Simulation summary

At the PBE level, Zr2NbN3 (space group P-3m1) shows a V/N of 12 Å^3/atom.

At the PBE level, tetragonal aluminum gallium telluride Al₃GaTe₄ (space group I4̄2m) shows a V/N of 29 Å^3/atom.

According to PBEsol, monoclinic magnesium cadmium oxide MgCd₂O₃ (space group Cm) has a V/N of 15 Å^3/atom.

According to PBE+D3(BJ), HfZrV2S8 (space group C2/m) has a V/N of 19 Å^3/atom.

At the MACE-MPA-0 (machine-learned potential) level, rhombohedral gallium aluminum oxide Ga₃AlO₆ (space group R3) shows a V/N of 10 Å^3/atom.

At the PBE level, orthorhombic Hf₄CN₃ (space group Cmmm) shows a V/N of 12 Å^3/atom.

According to PBEsol, CuPt-ordered In2AsSb (space group R3m) has a V/N of 31 Å^3/atom.

According to PET-MAD-S 1.6 (machine-learned potential), cubic barium strontium sulfide BaSr₃S₄ (space group Pm3̄m) has a V/N of 29 Å^3/atom.

At the PBEsol level, tetragonal CsNaPdI₂Br₄ (space group I4̄m2) shows a V/N of 33 Å^3/atom.

According to PET-MAD-S 1.6 (machine-learned potential), orthorhombic TaVNbWO₈ (space group Imm2) has a V/N of 11 Å^3/atom.

In experiments on AgF2 (Pbca), the volume is 13.80 Å³/atom (diffraction). According to PBE+D3(BJ), alpha-AgF₂ (space group Pbca) has a V/N of 14 Å^3/atom.

At the EAM (force field) level, WCo (space group P-6m2) shows a V/N of 14 Å^3/atom.